Within PBE, Ca₂MgNi₂ (R3̄, #148) is found to have an enthalpy of formation of -0.10 eV per atom.
In₂AsP (1 µm, 2e15 cm⁻³ doping) was studied in diode avalanche simulation with ionisation coefficients from HSE06-matched PBE bands and PBE phonons, where its breakdown voltage (BV) equals 37.1 V.
Within r²SCAN+rVV10, Cs₂PbI₂Cl₂ (I4/mmm, #139) is found to have an enthalpy of formation of -1.68 eV per atom.
Within r2SCAN, Ba₃Sb₂O₃ (P6₃mc, #186) is found to have a calculated density of 5.39 g/cm^3, a formation energy with respect to competing phases of 35 meV atom⁻¹ and a cohesive energy E_c of 4.55 eV per atom.
Within r2SCAN, a (001)-oriented KAlGe surface (P4/nmm, #129) is found to have a WF of 1.43 eV.
Within PET-MAD corrected by r²SCAN, by classical dynamics, Pb₂LaF₇ (Imm2, #44) (element: F, temperature: 800, vacancies: 0) is found to have a log D_tr (or upper bound) for F in the ideal lattice from DFT-corrected MLIP MD at T = 800 K of -5.17 cm²/s, a log F-ion conductivity (or upper bound) of the defect-free crystal at 800 K of 0.11 log₁₀ of S/cm and an Arrhenius activation energy of fluorine diffusivity in the pristine bulk crystal from MD simulations using a DFT-corrected machine-learning potential of 0.34 eV.
osmium (0001) held at 50 °C under a pressure of 1000 Pa was studied in RPBE (remark: counted from water less hydrogen), where its ΔE(O*) equals -0.02 eV.
Ba₂Pd₂Sn (C2/c, #15) (compare: structure) was studied in RPBE, where its E_g (RPBE) equals 0.00 eV.
La₂Ni₂In (P4/mbm, #127) was studied in r2SCAN, where its atomic volume equals 22.5 Å3/atom.
Ca₄CdO₅ (I4/m, #87) was studied in r²SCAN+rVV10, where its net magnetization equals 0.00 μ_B/atom.
The (001) surface of BaSi (I41/amd) was studied in PBE, where its WF equals 1.65 eV.
Within r²SCAN+rVV10, TlCu27I28 (P3) is found to have a calculated density of 5.92 g/cm^3, a formation energy with respect to competing phases of 50 meV atom⁻¹ and a cohesive energy E_c of 2.92 eV per atom.
CaSiN2 (Pbca) was studied in HSE06, where its theoretical E_g^dir equals 4.90 eV. In the lab, CaSiN2 (Pbca) shows an optical gap of 4.5 eV (at an unstated temperature, by diffuse reflectance).
CuAlSiSe₄ (I4̄, #82) was studied in r²SCAN+rVV10, where its calculated density equals 4.52 g/cm^3, its formation energy with respect to competing phases equals 1 meV atom⁻¹ and its cohesive energy E_c equals 3.99 eV per atom. Experimentally, CuAlSiSe4 (tetragonal) has a density of 4.23 g/cm³.
Within r2SCAN, a (151)-oriented Hf₃Nb₂B₆ surface (Cmmm, #65) is found to have a surface formation energy of 3.08 J/m2.
a (0001)-oriented Pb₇Bi₂Te₁₀ surface (R3̄m, #166) was studied in r2SCAN, where its surface formation energy equals 0.05 J/m2.
Within PET-OMat corrected by r²SCAN, by classical dynamics, fergusonite samarium orthoniobate is found to have an activation energy for O diffusion with 2% O vacancies from MD with a DFT-corrected potential of 0.49 eV, a log10 of the O tracer diffusion coefficient (or its upper bound) at 1200 K with 2% O vacancies, from MD with a DFT-corrected potential of -6.81 cm²/s and a log O-ion conductivity (or upper bound) at 1200 K with 2% O vacancies of -1.42 log₁₀ of S/cm.
Within PBE, the Si(O)–Si dimer terminated by Cl (left) and CH₃ (right) and strained by +1% is found to have a steric and strain contribution to the energy of 0.93 eV per dimer and an ionisation energy of 4.91 eV.
Within r²SCAN+rVV10, K6CuAsO2 (C2/m) is found to have an atomic volume of 25.7 Å3/atom.
Within r2SCAN, Ti4Ni2P5 (R-3m) (remark: the magnetic order is undecided) is found to have a net magnetization of 0.06 μ_B/atom.
Within PBEsol, Si-face 3C-SiC(111) terminated with 2/3 F and 1/3 OH under −0.5% strain (remark: counted from the hydrogen-terminated face) is found to have a change in surface stress of -0.0458 N/m.
PbSe₃ (I4/mcm, #140) was studied in r²SCAN+rVV10, where its enthalpy of formation equals -0.21 eV per atom.
a (011̄1)-oriented CuScS₂ surface (P3m1, #156) was studied in r²SCAN+rVV10 (remark: may be polar), where its surface formation energy equals 0.75 J/m2.
Within r2SCAN, the (10-1) surface of YIr3B2 (C2/m) is found to have a WF of 4.13 eV.
Within learned potential, on a structure that it relaxed and DFT didn't, a (202̄1)-oriented LaRh₆Si₄ surface (P6̄m2, #187) is found to have a ΔE_ads of N* (MLFF energy, MLFF-optimised geometry) of -0.14 eV, a ΔE_ads of O* (MLFF energy, MLFF-optimised geometry) of -0.92 eV and a difference in adsorption energies E_ad(N) − E_ad(O) predicted by an ML potential on its own relaxed structures of 0.78 eV.
Within HSE06, Pr₃ZnPO₄ (R3̄m, #166) (remark: 4f levels left out) is found to have a theoretical E_g^dir of 2.52 eV.
Nb₃GaN (Cmcm, #63) was studied in r2SCAN, where its net magnetization equals 0.00 μ_B/atom.
Within r²SCAN (Freysoldt), fourfold F beside Si in ZrO2 at Δμ(O) = −1 eV is found to have a thermal trap depth of the first electron of 0.279 eV and an optical trap energy of the first electron of 2.40 eV.
Within r²SCAN+rVV10, Li₂PbCl₆ (C2/m, #12) is found to have a calculated density of 3.43 g/cm^3 and a cohesive energy E_c of 2.99 eV per atom.
Within PBEsol, Ti6Sn5 (P63/mmc) is found to have an enthalpy of formation of -0.44 eV per atom.
MgBe₂N₂ (P3̄m1, #164) was studied in r2SCAN, where its enthalpy of formation equals -1.21 eV per atom.
Within r2SCAN, ErPt2Si2 (I4/mmm) is found to have a calculated density of 11.72 g/cm^3 and a N(E_F) of 0.315 per eV per atom.